Computed values

Crystal, Symmetry, Case, Method, Remark, Computed band gap E_g [eV], measured
CoAg(11-20), "P3m1, No. 156", 5.4 Å slab, HSE12, -, 0.00, -
SbIn3S6, "P2_1/m, No. 11", -, GW (G0W0 from r2SCAN), "doubtful: the step to a band edge, which was taken from another method's bands, may not hold here", 2.38, -
ZrAuGa(11-20), "P6_3mc, No. 186", 8.7 Å slab, GGA-PBEsol, -, 0.00, -
Ru4RhNi, P3m1, -, HISS, -, 0.00, -
Rh2ZnPdBi8, "I4/mmm, No. 139", -, HSE, -, 0.00, -
tungsten tetraboride(10-10), "P6_3/mmc, No. 194", 10.2 Å slab, MS-PBEl, -, 0.00, -
CsNaPo(100), "P4/nmm, No. 129", 13.4 Å slab, HSEsol, -, 1.90, -
HgAl2Se2, "C2/m, No. 12", -, HSE, -, 1.69, -
Mn4CuS8(001), "F-43m, No. 216", 9.2 Å slab, WC, not the ground state, 0.00, -
ScAgGe, P-62m, "(10-10) surface, 19.7 Å film", r²SCAN, -, 0.00, -
Ta2NiGe(001), "P2_1/m, No. 11", 13.1 Å slab, HSE, -, 0.00, -
MnAl, -, "(100) film, about 8 Å thick (on the ordered crystal's own axes), with Sn for the outermost Al", HSE, -, 0.00, -
lead metastannate(11-20), "R-3c, No. 167", 8.7 Å slab, HISS, -, 3.20, "bulk PbSnO3 (Fd-3m): band gap = 2.8 eV (powder, UV-vis diffuse reflectance)"
Ga5N2P2Sb(11-20), "R3m, No. 160", 5.5 Å slab, HSE, -, 0.67, -
tetragonal calcium tungsten oxide, -, -, M06-SX, -, 6.54, -
Zr2TiAu, "P4/mmm, No. 123", -, HSE, -, 0.00, -
Ca3Pt4Si2(010), "C2/m, No. 12", 4.2 Å slab, r²SCAN, -, 0.00, -
Cd2HgS2Se, "Imm2, No. 44", -, HSEsol, -, 1.04, -
Nb3WMo2, Imma, "(001) surface, 13.6 Å film", GGA-PBEsol, -, 0.00, -
Ag2HgGeS2Te2, Fmm2, "(110) surface, 15.0 Å film", HSE, -, 1.21, -
Cs2OsCl5Br, I4mm, "(100) surface, 10.9 Å film", HSE12s, -, 1.61, -
La2InGe, Amm2, "(010) surface, 9.2 Å film", HSE, -, 0.00, -
ordered PbSe0.5Te0.5(100), "I4_1/amd, No. 141", 9.4 Å slab, DFT-LDA, -, 0.60, "bulk PbSe0.5Te0.5 (alloy, Fm-3m): band gap = 0.3 eV (300 K, optical gap)"
Mg3WN3, "Cmcm, No. 63", -, GGA-PBEsol, -, 0.00, -